Simulation summary

Compound & Space group & System & Functional & Remark & Result & observed \\
\hline
ordered ZnS$_{0.75}$Se$_{0.25}$ & P-4m2 & - & Stillinger-Weber (force field) & - & lowest q = 0 optical phonon frequency ν$_{opt}$ (minus sign if imaginary) 75.46 cm⁻¹ & - \\
ordered SnZnSe$_{1.5}$Te$_{0.5}$ & Cm & - & r2SCAN & - & density ρ 5.362 g/cm^3; mean nearest-neighbour distance 2.573 Å; lattice parameter a 15.65 Å; cell parameter along the b axis 4.112 Å; c lattice constant 7.137 Å; angle β between the conventional lattice vectors a and c 98.77 ° & - \\
Ge$_3$Pb$_3$C$_2$ & R3m & - & MACE-MPA-0 (machine-learned potential) & - & single-crystal elastic constant C44 6.14 GPa; polycrystalline Poisson's ratio ν (Hill average) 0.365 & - \\
PbCdSn$_2$Se$_4$ & Pmmm & - & SevenNet-0 (machine-learned potential) & - & atomic volume 27.1 Å³ per atom & - \\
ordered Si$_{0.5}$Ge$_{0.375}$Sn$_{0.125}$ & R3m & - & vdW-DF3-opt1 & - & E$_{form}$ 0.08 eV/atom & - \\
LiAgF$_2$ & P6$_3$/mmc & - & PBEsol & - & lowest q = 0 optical phonon frequency ν$_{opt}$ (minus sign if imaginary) 21.12 cm⁻¹; mean high-frequency relative permittivity 3.568; zero-frequency electronic refractive index (directional average) 1.889; birefringence Δn (n$_e$ − n$_o$) -0.111 & - \\
Cs3KLi2P2 & Pm & +1.12% shear strain between [001] and [010] & PET-OMAD-S (machine-learned potential) & - & E(ε) − E(0) 0.114 meV per atom; tangential stress 0.095 GPa & - \\
Mg2CdZnSe2S2 & Amm2 & - & DD-r2SCANH & - & calculated VBM–CBM gap 3.60 eV & - \\
CaCuGe & P4/nmm & - & PET-OMat-S (machine-learned potential) & without LO-TO splitting & top zone-centre optical mode 209 cm⁻¹ & - \\
V$_2$NiPt$_2$Pd & Pmm2 & - & LDA & - & calculated VBM–CBM gap 0.00 eV & - \\
AuIn$_2$ & Fm-3m & uniaxial strain ∥ [111]: +1.6%, transverse dimensions constant & r2SCAN & - & density of states within about 0.2 eV of the Fermi energy 0.338 states/eV per atom; average v$_F$ 11.93 10⁵ m/s; E(ε) − E(0) 1.272 meV per atom; σ (uniaxial, tension positive) 1.289 GPa & - \\
tetragonal zircon BiVO$_4$ & - & (001) in-plane biaxial strain of +0.75% & HISS & - & calculated VBM–CBM gap 4.46 eV & - \\
TaAlF$_6$ & Fm-3m & - & HSE06 & - & E$_{form}$ -2.89 eV/atom & - \\
ordered Sr$_{0.5}$Ca$_{0.5}$ZnCl$_4$ & I-4 & under +3.6% shear between [001] and [110] & HSE06 & - & calculated VBM–CBM gap 5.94 eV & - \\
rutile MoO$_2$ & - & - & MS-PBEl & - & atomic volume 11.6 Å³ per atom & volume = 11.02 Å³/atom (diffraction) \\
MnInNO & Pmc2$_1$ & - & r2SCAN & not the ground state & lowest q = 0 optical phonon frequency ν$_{opt}$ (minus sign if imaginary) 69.54 cm⁻¹ & - \\